* YPt5 (F-43m): optPBE-vdW mean atomic volume 18 Å3/atom
* AgLaLi₂P₂ (#164), +1.5% [0001] uniaxial strain: r2SCAN+SOC mean atomic volume 18 Å3/atom
* MoNb₂P₄Ta (#25): OFR2 mean atomic volume 15 Å3/atom
* D022 NbPd3 (I4/mmm): rev-vdW-DF2 mean atomic volume 15 Å3/atom; vs measured: volume = 15.01 Å³/atom (diffraction)
* Cu₂P₅SbTi₄ (#42): DFT-PBEsol mean atomic volume 15 Å3/atom
* Li₂STe₃Tl₂ (#5): DFT-PBEsol mean atomic volume 30 Å3/atom
* AlIn₅P₆ (#146): DFT (r2SCAN) mean atomic volume 25 Å3/atom
* NaYSSe (R3m): DFT-PBEsol mean atomic volume 23 Å3/atom